Simulation summary

r²SCAN run on GeSb2Te4 (GST124), two-dimensional crystal (remark: doubtful) finished: CBM depth below vacuum = 4.06 eV
optB88-vdW run on HfZrSnSeS5, two-dimensional crystal finished: CBM depth below vacuum = 5.78 eV
HSE06@PBE run on YAgTe2 (P-42_1m, no. 113), (100) face, t_film = 13.8 Å finished: CBM depth below vacuum = 4.13 eV
LDA run on monoclinic zirconium oxide, (010) face, t_film = 10.5 Å finished: CBM depth below vacuum = 1.85 eV [observed: ZrO2 (phase not stated): electron affinity 2.07 eV]
vdW-DF-cx run on diamond cubic Si (Fd-3m), (110) surface, 5.8 Å film, hydrogen-capped finished: CBM depth below vacuum = 3.43 eV
HSEsol run on GeSe2 (germanium diselenide) (I-42d, no. 122), (110) face, t_film = 12.9 Å finished: CBM depth below vacuum = 4.53 eV
PBE+D4 run on ordered InP0.5As0.5 (R3m, no. 160), (11-20) face, t_film = 8.6 Å finished: CBM depth below vacuum = 4.00 eV
r2SCAN+rVV10 run on Ta2O5 (tantalum(V) oxide) (Cmmm, no. 65), (010) face, t_film = 19.5 Å finished: CBM depth below vacuum = 4.56 eV [observed: Ta2O5 (phase not stated): electron affinity 3.3 eV]
GGA-PBE run on marcasite-type ruthenium diarsenide (Pnnm, no. 58), (010) face, t_film = 12.3 Å finished: CBM depth below vacuum = 4.71 eV
HSE06@PBE run on Sb2Te2Se, two-dimensional crystal finished: CBM depth below vacuum = 3.86 eV
GGA-PBE run on YTeF (P4/nmm, no. 129), (100) face, t_film = 12.2 Å finished: CBM depth below vacuum = 3.65 eV
PBE+D3 run on AlB3N4 (P3m1), (11-20) surface, 6.8 Å film finished: CBM depth below vacuum = 3.11 eV
GGA-PBE run on Al5In3Ga4Te2Se10, sheet (remark: doubtful) finished: CBM depth below vacuum = 3.91 eV
HSE06@PBE run on orthorhombic germanium monoselenide, two-dimensional crystal, 2L finished: CBM depth below vacuum = 3.33 eV [observed: GeSe (Pnma): electron affinity 4.27 eV (ionisation energy less the band gap)]
GGA-PBE run on ordered In0.5Al0.25Ga0.25P (Cm, no. 8), (010) face, t_film = 6.1 Å finished: CBM depth below vacuum = 4.73 eV
GGA-PBE run on HgSbSe2S, two-dimensional crystal (remark: doubtful) finished: CBM depth below vacuum = 4.78 eV
HSEsol run on NaCl-type ytterbium monosulfide, (001) face, t_film = 8.5 Å (remark: 4f levels left out) finished: CBM depth below vacuum = 2.56 eV
vdW-DF-cx run on LiAgCl2 (R3m, no. 160), (11-20) face, t_film = 8.0 Å finished: CBM depth below vacuum = 3.78 eV
revTPSS run on BaTe (barium telluride), thin (110)-oriented layer, with a thickness of about 10 Å finished: CBM depth below vacuum = 2.44 eV
HSE06 run on Al2O3 (aluminium oxide) (R3m, no. 160), (11-20) face, t_film = 4.5 Å finished: CBM depth below vacuum = 2.88 eV [observed: Al2O3 (amorphous): electron affinity 3 eV]
revPBE run on BiAs2SbSe3Te3, two-dimensional crystal (remark: doubtful) finished: CBM depth below vacuum = 4.48 eV
AM05 run on GeC (germanium carbide) (P-6m2, no. 187), two-dimensional crystal, 2L (remark: doubtful) finished: CBM depth below vacuum = 2.86 eV
GGA-PBEsol run on ordered SrHf0.5Zr0.5O3 (I4/m, no. 87), (100) face, t_film = 5.7 Å finished: CBM depth below vacuum = 1.62 eV
GGA-PBE run on tetragonal strontium titanium oxide, (100) face, t_film = 5.6 Å finished: CBM depth below vacuum = 2.34 eV [observed: SrTiO3 (perovskite, Pm-3m): electron affinity 4.1 eV (single crystal)]